Calculated properties

Formula	Space group	Case	Method	Volume [Å³ per atom]	experiment
MgIn3Ga2O8	Imm2	-	r²SCAN-L	12	-
Fr4Au4SeS3	Imm2	-	r2SCAN meta-GGA	37	-
MgCd2ZnO4	R3m	-	HSE06 hybrid DFT	14	-
BiNbO4	Cmc2_1	+2.25% uniaxial strain along [010]	HSE06 hybrid DFT	14	unstrained BiNbO4 (P-1): volume = 13.55 Å³/atom (diffraction)
Ba2CdO3	P-3m1	-	DFT (PBEsol)	18	-
scheelite-type CaWO4	-	-	DFT-LDA	12	volume = 13.03 Å³/atom (diffraction)
W3MoAl2C2	P3m1	-	DFT (PBEsol)	13	-
Ir2InGe	P4/mmm	-	HSE06 hybrid DFT	15	-
Na3Ta2NbO9	Cmmm	-	HSE06 hybrid DFT	12	-
Hg3STe2	Imm2	-	DFT-LDA	30	-
Ba3MgN	Pm-3m	-	HSE06 hybrid DFT	37	-
Mg8SeTe7	P3m1	-	HSE06 hybrid DFT	33	-
FrK2F3	P-3m1	+1.2% uniaxial strain along [0001]	r2SCAN meta-GGA	22	-
α-quartz SiO2	P3_221	at 1.5 GPa	PET-OMAD-S (machine-learned potential)	12	SiO2 (P3221) at ambient pressure: volume = 12.55 Å³/atom (diffraction)
TiPdGe	F-43m	-	DFT (PBEsol)	17	TiPdGe (P-62m): volume = 15.52 Å³/atom (293 K, diffraction)
LiSi	P3m1	-	r²SCAN+D3(BJ)	17	LiSi (I41/a): volume = 15.70 Å³/atom (293 K, diffraction)
YNaO2	C2/m	-	SCAN+rVV10	14	YNaO2 (C2/c): volume = 13.62 Å³/atom (diffraction)
Co4NbV3	I4/mmm	-	optPBE-vdW	12	-
ZnGa2SiAs4	I-42m	-2% biaxial strain in the (100) plane	r2SCAN meta-GGA	22	-
BaPtAs2	P2/m	-	BEEF-vdW	26	-
TiHfCN	I-4m2	-	r²SCAN+SOC	11	-
Al3B2As5	R3m	-	DFT-LDA	19	-
HfTiN	P4/nmm	-	HSE06 hybrid DFT	14	-
PbZn3Se2Te2	Cm	-	DFT-LDA	23	-
LuRu2Ga2B	P4/mmm	-	DFT (PBEsol)	15	-
Hf3CO2	Immm	+2% biaxial strain in the (001) plane	DFT (PBEsol)	12	-
NaAgAl2S4	I-4	-1% biaxial strain in the (001) plane	r2SCAN meta-GGA	22	-
NiSi	P4/nmm	-	DFT-LDA	11	NiSi (Pnma): volume = 12.15 Å³/atom (diffraction)
Zn5S4Se	Cm	-	r2SCAN meta-GGA	20	-
Sr4CdS5	I4/mmm	-	HSE06 hybrid DFT	26	-
Sr3YAl8	P3m1	-	r2SCAN meta-GGA	23	-
LuAuSi	P6_3/mmc	-	DFT (PBEsol)	19	LuAuSi (P-6m2): volume = 18.79 Å³/atom (diffraction)